Simulation summary

Compound; Space group; Case; Method; Remark; Result; expt.
Zr₄CN₃; R3̄m; strained +1.5% in shear between [0001] and [11̄00]; r²SCAN; -; "DOS within ~0.2 eV of E_F 0.295 states/eV per atom; strain energy per atom 1.557 meV per atom; σ_shear 2.710 GPa"; -
Ti₃ZnGa₃Ge₂; P6̄2m; -; OFR2; -; DOS within ~0.2 eV of E_F 0.591 states/eV per atom; -
L12 AlCu₃; Pm3̄m; P = 3 GPa; LDA (VWN); -; "DOS within ~0.2 eV of E_F 0.295 states/eV per atom; avg. Fermi velocity v_F 10.85 10⁵ m/s"; -
RhPdAg₄; Pmmm; -; HSE06; -; "DOS within ~0.2 eV of E_F 0.291 states/eV per atom; near-E_F spin polarization -30.83 %; G_VRH 38.99 GPa; VRH-averaged elastic modulus E 105.1 GPa; maximum local spin moment 0.990 Bohr magnetons; isotropic Poisson ratio (VRH) 0.347"; -
Pt₃Cu₂; P3̄m1; -; AM05; -; DOS within ~0.2 eV of E_F 0.826 states/eV per atom; -
CaMgAl₄; F4̄3m; -; revTPSS; -; DOS within ~0.2 eV of E_F 0.436 states/eV per atom; -
YPd; Cmcm; uniaxial [010] strain of +2.4%, laterally clamped; OFR2; -; "DOS within ~0.2 eV of E_F 0.702 states/eV per atom; avg. Fermi velocity v_F 4.646 10⁵ m/s; strain energy per atom 5.149 meV per atom; uniaxial normal stress (compression negative) 3.103 GPa"; -
MgPd2Cd3; P6/mmm; -; r²SCAN; -; DOS within ~0.2 eV of E_F 0.377 states/eV per atom; -
Ca2RhAgGa; Imm2; on the lattice of Ca2RhCuGa; PBEsol; -; DOS within ~0.2 eV of E_F 0.475 states/eV per atom; -
BaPtCdSn₂; Imm2; -; LDA; -; DOS within ~0.2 eV of E_F 0.463 states/eV per atom; -
ScIrPtSn; I4̄m2; -; r²SCAN+rVV10; -; "DOS within ~0.2 eV of E_F 0.196 states/eV per atom; avg. Fermi velocity v_F 3.554 10⁵ m/s"; -
ScAu₂AgGa₂; P3̄m1; using the YAu₂AgGa₂ cell parameters; r²SCAN; -; "DOS within ~0.2 eV of E_F 0.465 states/eV per atom; orientationally averaged unscreened plasma frequency 5.732 eV; intraband plasma frequency ω_p (E ∥ ab) 5.761 eV; Drude plasma energy ħω_p along the c axis 5.674 eV; ⟨ρλ⟩ (orientational average) 11.14 10⁻¹⁶ Ω m²; basal-plane ρλ 10.67 10⁻¹⁶ Ω m²"; -
LaAgSb; I41md; -; r²SCAN+rVV10+SOC; -; DOS within ~0.2 eV of E_F 0.600 states/eV per atom; -
AgNi₂Sn; P4/mmm; -; r²SCAN; -; "DOS within ~0.2 eV of E_F 0.637 states/eV per atom; avg. Fermi velocity v_F 3.807 10⁵ m/s; orientationally averaged unscreened plasma frequency 4.777 eV; intraband plasma frequency ω_p (E ∥ ab) 4.645 eV; Drude plasma energy ħω_p along the c axis 5.031 eV; ⟨ρλ⟩ (orientational average) 9.936 10⁻¹⁶ Ω m²"; -
triiron silicide; Fm3̄m; uniaxial [001] strain of -2.4%, laterally clamped; PBEsol; -; "DOS within ~0.2 eV of E_F 0.973 states/eV per atom; avg. Fermi velocity v_F 1.821 10⁵ m/s; near-E_F spin polarization 28.40 %; maximum local spin moment 2.435 Bohr magnetons; uniaxial normal stress (compression negative) -7.956 GPa"; unstrained Fe3Si (Fm-3m): ordered moment 1.2 μB (for Fe)
Nb₅Mo₃; P4/mmm; -; r²SCAN; -; DOS within ~0.2 eV of E_F 0.766 states/eV per atom; -
Ti3Mn2Fe; P4/mmm; +3% biaxial strain in the (001) plane; LDA (VWN); -; "DOS within ~0.2 eV of E_F 0.955 states/eV per atom; near-E_F spin polarization -14.48 %; maximum local spin moment 0.507 Bohr magnetons"; -
ordered Hf₀.₅Ti₀.₅Ir₂Zn; P4/mmm; -; HSE06; -; DOS within ~0.2 eV of E_F 0.068 states/eV per atom; -
Pd₇Al; Fm3̄m; -; PBEsol; -; "DOS within ~0.2 eV of E_F 1.327 states/eV per atom; G_VRH 62.06 GPa; VRH-averaged elastic modulus E 168.7 GPa; C11 248.1 GPa; C12 174.8 GPa; C44 88.32 GPa"; -
ScAu₄In; Cmmm; -; r²SCAN; -; "DOS within ~0.2 eV of E_F 0.331 states/eV per atom; orientationally averaged unscreened plasma frequency 4.995 eV; ⟨ρλ⟩ (orientational average) 14.80 10⁻¹⁶ Ω m²"; -
Ti₂Cr; Cmcm; -; WC; -; DOS within ~0.2 eV of E_F 1.423 states/eV per atom; -
UNI; P4/nmm; -; vdW-DF2; doubtful; "DOS within ~0.2 eV of E_F 1.161 states/eV per atom; near-E_F spin polarization 100 %"; -
NbRu₂Ti; Fm3̄m; -; r²SCAN-L; -; "DOS within ~0.2 eV of E_F 1.065 states/eV per atom; avg. Fermi velocity v_F 2.978 10⁵ m/s"; -
Rb₂CrBr₄; I4/mmm; -; PBEsol; -; "DOS within ~0.2 eV of E_F 0.126 states/eV per atom; near-E_F spin polarization 100 %; maximum local spin moment 3.635 Bohr magnetons"; -